DFT results

Compound & Space group & System & Method & Remark & Total magnetic moment per atom [μ_B/atom] & observed \\
\hline
Ni2Co4Al3 & P-3m1 & on the lattice of Ti2Co4Al3 & HSE06 & - & 0.91 & - \\
CrRuIrGa & R3m, No. 160 & +2% uniaxial strain parallel to [1-100] & HSE06 & - & 0.00 & - \\
CaFeSb₂ & P4/nmm, No. 129 & at 3 GPa & optB86b-vdW+SOC & - & 0.00 & - \\
Zr₂VAl₃ & R-3m, No. 166 & spins antiparallel between neighbouring (10-10) planes & r2SCAN & - & 0.00 & - \\
cubic Heusler Mn₃Ge & - & - & PBEsol+SOC & doubtful & 0.26 & Mn3Ge (D0_22, I4/mmm): saturation moment per atom = 0.23 μB (298 K, composition Mn3.4Ge) \\
Fe2NiAl3 & P4/mmm & - & TM & - & 0.14 & - \\
Ba₂RuFeO₆ & Fm-3m, No. 225 & - & PBEsol & - & 0.46 & - \\
Cu₄CoSn₂S₇ & C2, No. 5 & - & ωB97X & not the ground state & 0.21 & - \\
Fe₃CoPdMn & P3m1, No. 156 & - & r2SCAN & - & 2.40 & - \\
MnFeAu4Pd3 & P1 & - & PBEsol & - & 0.85 & - \\
neptunium trihydride (NpH₃) & P-3m1, No. 164 & +3.6% (0001) biaxial strain & GAM & - & 0.00 & - \\
CaCoZn3 & Pm-3m & on the lattice of BaCoZn3 & r2SCAN & - & 0.00 & - \\
neptunium diboride (NpB₂) & P6/mmm, No. 191 & - & AM05 & - & 0.00 & saturation moment per atom = 0.1 μB (AlB2 type, approximate, magnetization) \\
Co3Pt2Ni & P3m1 & on the lattice of Ru3Pt2Ni & LDA & - & 1.10 & - \\
Rb₂AgRuF₆ & Fm-3m, No. 225 & with the lattice vectors of Rb₂KRuF₆ & r2SCAN & - & 0.10 & - \\
HfTiAu₂ & C2/m, No. 12 & +3.6% uniaxial strain parallel to [100] & LDA & - & 0.25 & - \\
LiLa₂FeO₆ & R-3, No. 148 & - & HLE17 & not the ground state & 0.30 & - \\
Mn₂CSb & P6₃/mmc, No. 194 & - & r²SCAN+SOC & - & 1.30 & - \\
CuGeF4 & C2/c & - & PBEsol & - & 0.17 & - \\
PuAl & P4/mmm, No. 123 & - & TM & - & 2.67 & - \\
VPt3 & Pm-3m & +2% biaxial strain in the (001) plane & PBEsol & - & 0.32 & unstrained VPt3 (Pm-3m): saturation moment per atom = 0.025 μB (4.2 K, high-field magnetization to 150 kOe) \\
Mn₂Ir₂Co₂GaSi & P-4m2, No. 115 & - & HSE03 & - & 1.21 & - \\
Ni₇Pd₂ & P-31m, No. 162 & - & PBEsol & - & 0.60 & - \\
FePt₃ & P4/mmm, No. 123 & - & PBEsol+SOC & - & 0.00 & Fe0.25Pt0.75 (alloy, Fm-3m): saturation moment per atom = 0.94 μB (4.2 K, magnetization) \\
Ru5Al3 & Cmmm & - & PBEsol & not the ground state & 0.22 & - \\
La₂FeAlO₆ & C2/m, No. 12 & - & mBJ & - & 0.50 & - \\
Fe3GaCd2 & P4/mmm & on the lattice of Fe3GaAl2 & PBEsol & doubtful & 0.70 & - \\
Mn₂Pt₅Co & P3m1, No. 156 & +3% (0001) biaxial strain, out-of-plane dimension fixed & MS0 & - & 1.35 & - \\
MnTe & F-43m & - & WC & - & 2.42 & - \\
CrP₂Se₆ & R3, No. 146 & -1.5% (0001) biaxial strain & HSE06 & - & 0.22 & - \\
Cr₂HfVN₄ & R3m, No. 160 & - & r2SCAN & doubtful & 0.45 & - \\
TiV₂CrN₄ & Imma, No. 74 & Imma site ordering, fraction of unlike pairs = 62% & SOGGA & doubtful & 0.15 & - \\